Calculated properties

Within r²SCAN+rVV10 with HSE06 band edges, Mg2NF(001) (I41/amd) covered by MoO3(100) (Pnma) is found to have a valence band offset Ev(MoO3) − Ev(Mg2NF) of -1.61 eV and a conduction band offset Ec(MoO3) − Ec(Mg2NF) of -2.08 eV.
Within r²SCAN+rVV10 with HSE06 band edges, Pt(111) (Fm-3m) deposited on La4Ti3O12(0001) (R-3) (remark: this method failed a lab check: a barrier's change between two metals on one substrate) is found to have an Ec − EF at the interface of 1.36 eV and an EF − Ev at the interface of 3.14 eV.
Within DFT (PBEsol), NiWTa3Si (Cmm2) is found to have an incompressibility of 249 GPa.
the ScSi/CdSe(0001) interface was studied in r²SCAN with HSE06 band edges (remark: this method failed a lab check: a barrier's change between two contacts on one III–V crystal; this method failed a lab check: a barrier's change between two nitrides or other such compounds on Si or Ge), where its Ec − EF at the interface equals -0.922 eV and its EF − Ev at the interface equals 2.34 eV.
Within r²SCAN+rVV10 with HSE06 band edges, R-3m RbNdSe2(10-14) on R-3c Al2O3(11-23) (remark: 4f levels left out) is found to have a valence band offset Ev(RbNdSe2) − Ev(Al2O3) of 2.32 eV and a conduction band offset Ec(RbNdSe2) − Ec(Al2O3) of -3.37 eV.
Within r²SCAN+rVV10 with HSE06 band edges, TlErS2(0001) (R-3m) covered by La2O3(0001) (P-3m1) (remark: 4f levels left out) is found to have a valence band offset Ev(La2O3) − Ev(TlErS2) of -2.30 eV and a conduction band offset Ec(La2O3) − Ec(TlErS2) of 1.16 eV.
RbF(100) (Fm-3m) grown on Ba2NF(10-14) (R-3m) was studied in r²SCAN+rVV10, where its work of separation per unit area equals 0.628 J/m2, its minimum distance across the interface d_min equals 2.74 angstrom and its interface dipole Δ equals -0.981 eV.
BaTiO3(110) (P4mm) covered by Li2S(110) (Fm-3m) was studied in r²SCAN+rVV10 with HSE06 band edges, where its valence band offset Ev(Li2S) − Ev(BaTiO3) equals 1.98 eV and its conduction band offset Ec(Li2S) − Ec(BaTiO3) equals 3.02 eV.
Within r²SCAN+rVV10, CuAlS2(101) (I-42d) grown on Y3TaO7(110) (C2221), fit 2 is found to have a work of separation per unit area of 1.54 J/m2, a minimum distance across the interface d_min of 1.74 angstrom and an interface dipole Δ of 1.69 eV.
Within r²SCAN+rVV10 with HSE06 band edges, Pnma Ru4Si3(001) on F-43m ZnS(100) (remark: this method failed a lab check: a barrier's change between two metals on one substrate) is found to have an Ec − EF at the interface of 2.00 eV and an EF − Ev at the interface of 1.41 eV.
MgO(100) (Fm-3m) grown on RbTmS2(0001) (R-3m) was studied in r²SCAN+rVV10, where its work of separation per unit area equals 0.131 J/m2, its minimum distance across the interface d_min equals 3.99 angstrom and its interface dipole Δ equals 0.194 eV.
Os(10-11) (P63/mmc) grown on AlN(11-20) (P63mc) was studied in r²SCAN+rVV10, where its minimum distance across the interface d_min equals 2.08 angstrom and its interface dipole Δ equals 1.11 eV.
Within r²SCAN+rVV10, monolayer MoO3 stacked on monolayer HgI2 (remark: unreliable, as it has next to no gap) is found to have an Eb of 6.47 meV Å⁻², a separation between the two sheets of 3.17 angstrom and an interface dipole Δ of 0.357 eV.
IrMgY (P-62m) was studied in DFT (r2SCAN), where its total magnetic moment per atom equals 0.00 μ_B/atom.
Within r²SCAN+rVV10, Ir(001) in contact with La-ended La2SiO5(010) (X1 oxyorthosilicate structure) is found to have a separation between the metal and substrate slabs of 2.09 angstrom.
Within r²SCAN+rVV10 with HSE06 band edges, AgAlSe2(101) (I-42d) covered by SrS(100) (Fm-3m) is found to have a valence band offset Ev(SrS) − Ev(AgAlSe2) of 0.0304 eV and a conduction band offset Ec(SrS) − Ec(AgAlSe2) of 1.13 eV.
Within r²SCAN+rVV10, PtCoO2(0001) (R-3m) grown on TiAl3(112) (I4/mmm) is found to have a work of separation per unit area of 6.82 J/m2, a minimum distance across the interface d_min of 2.52 angstrom and a contact potential across the interface of 1.02 eV.
Fm-3m LaS(100) on P6/mmm TaB2(10-11), fit 2 was studied in r²SCAN+rVV10, where its work of separation per unit area equals 1.74 J/m2, its minimum distance across the interface d_min equals 2.76 angstrom and its contact potential across the interface equals -2.47 eV.
BeFe3Mn2 (P63/mmc) was studied in DFT (r2SCAN), where its shear modulus equals 70 GPa and its Young's modulus E equals 173 GPa.
CaBe2N2 (I4/mcm) was studied in DFT (PBEsol), where its volume equals 10.3 A^3/atom. When CaBe2N2 (I4/mcm) is measured, the volume is 10.64 Å³/atom (diffraction).
Al(100) (Fm-3m) deposited on PtO2(110) (Pnnm) was studied in r²SCAN+rVV10 with HSE06 band edges (remark: this method failed a lab check: a barrier's change between two metals on one substrate), where its Ec − EF at the interface equals 1.04 eV and its EF − Ev at the interface equals 1.07 eV.
I4/mmm MoSi2(101) on P63mc AlN(0001)B, fit 3 was studied in r²SCAN+rVV10, where its minimum distance across the interface d_min equals 1.80 angstrom.
Fm-3m Ag(111) on Fm-3m CdF2(111) was studied in r²SCAN+rVV10, where its minimum distance across the interface d_min equals 2.48 angstrom and its interface dipole Δ equals -0.356 eV.
Within r²SCAN+rVV10 with HSE06 band edges, YOF(0001) (R-3m) covered by LiBr(100) (Fm-3m) is found to have a valence band offset Ev(LiBr) − Ev(YOF) of 1.16 eV and a conduction band offset Ec(LiBr) − Ec(YOF) of 0.631 eV.
Within DFT (r2SCAN), NbO-type WN is found to have an incompressibility of 374 GPa. As measured, WN (P-6m2) has a bulk modulus of 383 GPa.
Within r²SCAN+rVV10, Al(111) (Fm-3m) grown on BaNiO3(10-10) (P63/mmc) (remark: this method failed a lab check: work of separation) is found to have a work of separation per unit area of 1.26 J/m2.
CaThB2N4 (R32) was studied in hybrid DFT (HSE06), where its calculated smallest direct gap equals 3.10 eV and its calculated band gap with SOC equals 3.08 eV.
the AuGa2/ZnS(110) interface was studied in r²SCAN with HSE06 band edges (remark: this method failed a lab check: a barrier's change between two contacts on one III–V crystal; this method failed a lab check: a barrier's change between two nitrides or other such compounds on Si or Ge), where its Ec − EF at the interface equals 1.31 eV and its EF − Ev at the interface equals 2.05 eV.
KCl(110) (Fm-3m) grown on Na3AgO2(110) (Ibam) was studied in r²SCAN+rVV10, where its work of separation per unit area equals 0.664 J/m2, its minimum distance across the interface d_min equals 2.43 angstrom and its interface dipole Δ equals 0.0911 eV.
P42/mnm GeO2(100) on P63/mmc WSe2(0001) was studied in r²SCAN+rVV10, where its work of separation per unit area equals 0.320 J/m2, its minimum distance across the interface d_min equals 3.13 angstrom and its interface dipole Δ equals 0.558 eV.
Within r²SCAN+rVV10 with HSE06 band edges, Fm-3m Li2Te(110) on F-43m YPtSb(110) is found to have a valence band offset Ev(Li2Te) − Ev(YPtSb) of -2.12 eV and a conduction band offset Ec(Li2Te) − Ec(YPtSb) of 0.154 eV.
Within r²SCAN+rVV10 with HSE06 band edges, Ga7Te10(01-12) (R32) covered by NaBr(110) (Fm-3m) is found to have a valence band offset Ev(NaBr) − Ev(Ga7Te10) of -2.55 eV and a conduction band offset Ec(NaBr) − Ec(Ga7Te10) of 1.30 eV.